Computed values

LaAuSb2 in P4/nmm
functional: rev-vdW-DF2
B0: 70 GPa

B2 YMg
functional: vdW-DF-cx
B0: 41 GPa
experiment: bulk modulus = 42 GPa (Voigt average from measured stiffnesses)

rhombohedral germanium(II) telluride
functional: r2SCANh
B0: 32 GPa
experiment: bulk modulus = 36.7 GPa (resonant ultrasound spectroscopy at room temperature)

WFe14Al in P4/mmm
functional: r2SCAN meta-GGA
B0: 178 GPa

LaVO3 (lanthanum vanadium trioxide) in P21/c
functional: r2SCAN+U
B0: 177 GPa